Simulation summary

| compound | symmetry | system | functional | remark | ΔE$_{f}$ [eV per atom] | observed |
|---|---|---|---|---|---|---|
| trigonal V$_{2}$Nb$_{2}$CN | P3m1 | - | PBEsol | - | -0.74 | - |
| trigonal CdZn$_{3}$S$_{3}$Se | P3m1 | - | PET-OMAD-S (machine-learned potential) | - | -0.71 | - |
| monoclinic HfTaSiGe | P2$_{1}$/m | - | PBEsol | - | -0.54 | - |
| trigonal MoSn$_{2}$S$_{2}$Se$_{4}$ | P3m1 | - | r2SCAN+rVV10 | - | -0.44 | - |
| cubic Ba$_{2}$FePbO$_{6}$ | Fm$\bar{3}$m | - | r2SCAN | not the ground state | -2.07 | - |
| hexagonal Hf$_{2}$ZrCr$_{3}$N$_{6}$ | P$\bar{6}$2m | - | HSE06 | doubtful: it includes the strain energy of another functional's geometry | -0.51 | - |
| trigonal LuCuP$_{2}$Se$_{6}$ | P$\bar{3}$1c | - | rev-vdW-DF2 | - | -0.49 | - |
| monoclinic Al$_{3}$In$_{2}$As$_{2}$Sb$_{3}$ | Cm | - | r2SCAN | - | -0.34 | - |
| rhombohedral In$_{3}$Al$_{2}$As$_{5}$ | R3m | - | r2SCAN | - | -0.46 | - |
| monoclinic Y$_{2}$Ir$_{6}$Al | C2/m | - | MACE-MPA-0 (machine-learned potential) | - | -0.60 | - |
| Ba2CoZnO2S2 | P3m1 | - | r2SCAN | - | -1.90 | - |
| cubic Rb$_{3}$CoH$_{6}$ | Fm$\bar{3}$m | - | r2SCAN | - | -0.27 | - |
| trigonal Sr$_{2}$BO$_{3}$Br | P321 | - | LAK | - | -2.87 | - |
| SnC2N4 | Pn-3m | - | PBEsol | - | 0.35 | - |
| V2CoNi2Si4 | P3m1 | - | HSE06 | doubtful | -0.17 | - |
| Pt3Ni2 | P-1 | spins ferromagnetic | LDA | doubtful: it includes the strain energy of another functional's geometry | -0.01 | - |
| orthorhombic Au$_{6}$Cu$_{5}$ | Immm | - | MACE-MPA-0 (machine-learned potential) | - | -0.01 | - |
| rhombohedral Sc$_{4}$AgNi$_{2}$Cd | R$\bar{3}$m | - | BEEF-vdW | - | -0.30 | - |
| tetragonal FePt$_{3}$ | P4/mmm | - | rSCAN | not the ground state | -0.22 | FePt3 (Pm-3m): formation enthalpy = -82.78 kJ/mol (high-temperature direct synthesis calorimetry) |
| MgAgZn2Se4 | P1 | - | LDA | doubtful: it includes the strain energy of another functional's geometry | -0.55 | - |
| orthorhombic HfCr$_{2}$N | Immm | - | PET-OMat-S (machine-learned potential) | - | -0.39 | - |
| MoRh3Co2 | P-6m2 | - | r2SCAN | - | -0.02 | - |
| cubic Au$_{2}$CuBi | Fm$\bar{3}$m | - | PBEsol | - | 0.20 | - |
| RbYbSe2 | P63/mmc | - | PET-OMat-S (machine-learned potential) | - | -1.72 | - |